ScCu2 (space group #139) by r2SCAN0 → volume per atom 14.9 Å^3/atom
NdB6 (space group Pm-3m) by GGA-PBE → enthalpy of formation -0.47 eV per atom; vs experiment: formation enthalpy = -327 kJ/mol (at 298 K)
TlTaS3 (space group #62) by revPBE+D3 → enthalpy of formation -0.85 eV per atom
KBaB5O9 (space group #14) by PBE0 → calculated smallest direct gap 7.48 eV